Computed values

PNO2F6 (C2/m), at 1 GPa
functional: GW (G0W0 from r²SCAN)
computed VBM–CBM gap: 9.7 eV

GaNiMg2O6 (R3), (0001) biaxial strain, ε∥ = +1%, ε⊥ = 0
functional: GGA-PBEsol
computed VBM–CBM gap: 0.0 eV

C10H6N2O4 (P-1), at 1.5 GPa
functional: HSE06+D3(BJ)
computed VBM–CBM gap: 2.9 eV

NiBaCl6 (R-3m), at 2 GPa
functional: M06-SX
computed VBM–CBM gap: 1.4 eV

GaPdZr (P6_3/mmc)
functional: HISS+SOC
computed VBM–CBM gap: 0.0 eV

hcp Ar (P6_3/mmc), at 1 GPa
functional: r²SCAN+D3(BJ)
computed VBM–CBM gap: 9.8 eV
observed: Ar (Fm-3m) at ambient pressure: band gap 14.2 eV (exciton series limit in absorption and reflection)

Hg3PbSSe3 (P3m1), (0001)-plane biaxial strain: -4.5%
functional: TPSS
remark: doubtful: the gap is so narrow that the bands may be crossed or inverted
computed VBM–CBM gap: 0.0 eV

WMo3Te2S2Se4 (Pm)
functional: HSE
computed VBM–CBM gap: 0.8 eV